| Crystal | Space group | experiment | Theory | Formation energy [eV/atom] |
|---|---|---|---|---|
| zircon-type YAsO4 | I4_1/amd | - | revPBE | -2.22 |
| PbTlI3 | Cmcm | - | DFT-HSE06 | -0.74 |
| SrHI3O9 | P2_1/c | - | DFT-r2SCAN | -0.94 |
| Ag5IO6 | R-3c | - | DFT (LDA) | -0.33 |
| SnGa4Ba4Se12 | P-42_1c | - | vdW-DF-cx | -1.20 |
| perovskite InLaO3 | - | - | PBE+D3 | -2.57 |
| B2 ScRu | Pm-3m | formation enthalpy -89 kJ/mol, or -0.4612 eV/atom (powder, direct synthesis calorimetry) | DFT-PBEsol | -0.49 |
| Bi2MnTe4 | R-3m | - | optB86b-vdW | -0.17 |
| ErPdSb | F-43m | - | optB86b-vdW | -1.11 |
| rhombohedral BiI3 | - | formation enthalpy -151 kJ/mol (298 K) | SCAN | -0.42 |
| C15 Fe2Zr | Fd-3m | formation enthalpy -0.26 eV/atom | RPBE | -0.28 |
| BaSn2S5 | Pccn | - | BEEF-vdW | -0.89 |
| rock-salt CdO | - | formation enthalpy -258.4 kJ/mol, or -1.339 eV/atom (298 K, Kubaschewski thermochemical tables) | DFT-PBEsol | -1.07 |
| AsI3 | R-3 | formation enthalpy -13.6 kcal/mol (298 K) | DFT-r2SCAN | -0.21 |
| perovskite ZrBaS3 | - | - | r2SCANh | -2.18 |
| L12 CrPt3 | Pm-3m | - | rev-vdW-DF2 | -0.24 |